Calculated properties

wurtzite MgO [P63mc]
functional: GW (G₀W₀@PBE)
calculated min. direct gap: 5.665 eV
experimental value: MgO (Fm-3m): band gap = 7.8 eV

wurtzite BeO [P63mc], at 3 GPa
functional: PW91
electron band mass: 0.61 m₀